| crystal | symmetry | observed | functional | result |
|---|---|---|---|---|
| AuNa2RbO2 | Pnnm, No. 58 | - | DFT-r2SCAN | electron effective mass along [001] 0.43 mₑ; effective electron mass in the a direction 0.91 mₑ; b-axis electron effective mass 3.4 mₑ |
| NaBiVCl6 | P-31c | - | r2SCAN+U+rVV10 | Curie temperature (Tc) 0.88 K; MFA critical temperature Tc 1.2 K; θCW 1.2 K; bandwidth of spin-wave excitations 0.39 meV; magnon stiffness constant D 1.4 meV Å²; exchange stiffness 0.01 pJ/m |
| Pa3Sb4 | I-43d, No. 220 | - | r2SCAN+rVV10 | Vzz at the Sb nucleus -3.62 ×10²¹ V/m²; EFG asymmetry parameter η at the Sb site 0.00; absolute value of the nuclear quadrupole coupling constant of antimony 47.5 MHz; frequency of the uppermost Sb NQR line 14.3 MHz |
| MoW2 | C2/m, No. 12 | - | DFT-r2SCAN | N(EF) including spin-orbit coupling 0.39 per eV per atom |
| PuMgF6 | C2/m, No. 12 | - | r2SCAN+U | Vzz at the Mg nucleus 0.049 ×10²¹ V/m²; EFG asymmetry parameter η at the Mg site 0.22; absolute value of the nuclear quadrupole coupling constant of magnesium 0.234 MHz; frequency of the uppermost Mg NQR line 0.070 MHz |
| Pt3Pd3Rh2 | Immm, No. 71 | - | DFT-r2SCAN | mean Bader charge on rhodium atoms 0.18 e; mean Bader charge on palladium atoms 0.08 e; mean Bader charge on platinum atoms -0.21 e |
| AlIn3Nb12 | Pmmm, No. 47 | - | DFT-r2SCAN | niobium 4d density of states at the Fermi energy per eV per niobium atom 1.55; indium 5s density of states at the Fermi energy per eV per indium atom 0.039; indium 5p density of states at the Fermi energy per eV per indium atom 0.46; aluminum 3p density of states at the Fermi energy per eV per aluminum atom 0.41 |
| ε-FeO2H | - | volume 8.19 Å³/atom (diffraction) | r2SCAN+U | mean atomic volume 8 Å^3/atom |
| Ca2LaRh | Pnma | - | DFT-r2SCAN | calcium 3d density of states at the Fermi energy per eV per calcium atom 0.32; lanthanum 5d density of states at the Fermi energy per eV per lanthanum atom 0.93; lanthanum 4f density of states at the Fermi energy per eV per lanthanum atom 0.035; rhodium 4d density of states at the Fermi energy per eV per rhodium atom 0.17 |
| Th3Pt4Al4 | Immm | - | DFT-r2SCAN | minimum Pt–Al interatomic distance 2.60 Å; minimum Th–Pt interatomic distance 2.98 Å |
| epsilon-Bi2O3 | - | Bi2O3 (P21/c): band gap 2.8 eV (approximate); Bi2O3 (β, tetragonal, P-421c): band gap 2.58 eV | DFT-HSE06 | theoretical minimum direct band gap 3.27 eV; theoretical Eg (with SOC) 3.18 eV; theoretical lowest direct energy gap with spin–orbit effects 3.18 eV |
| AgS | Cmcm, No. 63 | - | DFT-r2SCAN | L* (CIELAB colour) 43; CIE 1976 a* coordinate 15; colour coordinate b* -8; CIELAB chroma 17 |